According to optB88-vdW, LiIn2AsS2 [I-4m2] has a V/N of 25 A^3/atom.
At the DFT-PBEsol level, NbZrW2C4 [No. 74] (Imma site ordering, fraction of unlike pairs = 46%) shows a V/N of 11 A^3/atom.
At the PET-OMat-S (machine-learned potential) level, IrMn [No. 123] shows a V/N of 13 A^3/atom. In experiments on it, the volume is 13.53 Å³/atom (diffraction).
At the PET-MAD-S 1.6 (machine-learned potential) level, In3B4N6As [R3m] shows a V/N of 11 A^3/atom.